Computed values

According to HSE06, the (0 0 1) face of rocksalt CeO (14.8 Å thick film) has a work function of 2.1 eV.
At the HSE03 level, a (10-10)-cut slab of Fe3Sn (~9 Å thick, outermost Sn replaced by Pb) (remark: doubtful) shows a work function of 4.3 eV.
According to PBEsol, the (010) surface of Sc6AsS5 in C2/m (11.0 Å film) has a work function of 3.0 eV.
According to LDA, a sheet of TeSeF in P-1 (1 layer) (remark: doubtful) has a work function of 5.7 eV.
According to PBEsol, the (11-20) face of Hf4InGaN2 in P-6m2, No. 187 (8.0 Å thick film) has a work function of 3.5 eV.
At the PBEsol+D3(BJ) level, a (010)-cut slab of Mg3Ga2Al (t_film ≈ 7 Å, surface ∥ parent {001}_tet, Cd replacing the outermost Mg) (remark: doubtful) shows a work function of 4.3 eV.
According to HSE06, the (11-20) face of SrCa2Mg2Ga2 in R-3m, No. 166 (12.1 Å thick film) has a work function of 3.4 eV.
According to r2SCAN+rVV10, the (1 0 0) face of BaPd2InAl in P4/nmm, No. 129 (9.1 Å thick film) has a work function of 3.4 eV.
At the WC level, the (11-20) face of MgSc2Pd4Sn in R-3m, No. 166 (6.8 Å thick film) shows a work function of 3.8 eV.
At the r2SCAN+rVV10 level, the (11-20) surface of BaNiGe2 in R-3m (4.1 Å film) shows a work function of 3.0 eV.
According to r²SCAN, the (1 1 0) face of MgSc2In in Pmmm, No. 47 (5.2 Å thick film) has a work function of 3.8 eV.
According to rSCAN, the (11-20) face of Bi2Sb2Te3 in R-3m, No. 166 (10.9 Å thick film) has a work function of 4.6 eV.
According to r2SCAN+SOC, the (010) surface of MnP-type IrSi in Pnma (4.9 Å film) has a work function of 5.1 eV. When IrSi (Pnma) is measured, the work function is 5.08 eV (photoemission in UHV).
At the r²SCAN level, the (001) surface of CoNi2Sn4 in C2/m (10.0 Å film) shows a work function of 4.2 eV.
At the PBEsol level, a (10-10)-cut slab of Hf2AlB6 (t_film ≈ 9 Å, surface ∥ parent {11-20}_hex, Zr replacing the outermost Hf) shows a work function of 4.0 eV.
According to optB88-vdW, the (0 1 0) face of Ti2VSi2Ge in Cmmm, No. 65 (4.3 Å thick film) has a work function of 3.7 eV.
According to r²SCAN, Al incorporated on the Pt sublattice (Al_Pt) (next to 6 S) in a sheet of Pt3SeS5 (1 out of 9) (remark: doubtful) has a work function of 6.3 eV.
At the r²SCAN level, the (10-11) surface of Au6Cu7 in R-3m (12.6 Å film) shows a work function of 4.7 eV.
According to HISS, the (1 0 0) face of YIr2P2 in P4/nmm, No. 129 (8.2 Å thick film) has a work function of 4.3 eV.
At the PBEsol level, the (1 0 1) face of Ta4PtNi in P4/mcc, No. 124 (5.9 Å thick film) shows a work function of 4.4 eV.
According to LDA, the (0001) face of TaZn3 in P63/mmc, No. 194 (11.1 Å thick film) has a work function of 4.5 eV.
At the r²SCAN level, the (11-20) surface of LaAu2ZnAl2 in P-3m1 (8.8 Å film) shows a work function of 4.0 eV.
According to BEEF-vdW, the (101) surface of Nb2MoGa2 in P4/mbm (10.9 Å film) has a work function of 4.2 eV.
At the r²SCAN level, the (1 1 0) face of Sc5Ir4In in P4/mmm, No. 123 (8.8 Å thick film) shows a work function of 4.0 eV.
According to PBEsol, the (1 0 0) face of TaPd2Cu in I4/mmm, No. 139 (3.8 Å thick film) has a work function of 5.0 eV.
At the PBEsol level, a (110)-cut slab of YScAuAg (thickness ≈ 10 Å) shows a work function of 3.4 eV.
According to optB86b-vdW, the (10-10) surface of Sc3AsS2 in P-3m1 (12.9 Å film) has a work function of 3.8 eV.
At the r²SCAN level, a (100)-cut slab of SrCuO2 (thickness ≈ 9 Å) shows a work function of 2.9 eV.
According to PBEsol, the (110) surface of V3Ni2 in I4/mmm (5.3 Å film) has a work function of 4.4 eV.
According to r²SCAN, the (0 0 1) face of UWC2 in Pnma, No. 62 (5.5 Å thick film) has a work function of 4.9 eV.
At the r²SCAN level, the (1 0 0) face of Sr2IrO3 in Immm, No. 71 (7.3 Å thick film) shows a work function of 2.3 eV.
According to PBEsol, a (101)-cut slab of Sr2Ag2In (thickness ≈ 9 Å, indices referred to the ordered cell, Ca substituted for the outermost Sr) has a work function of 3.0 eV.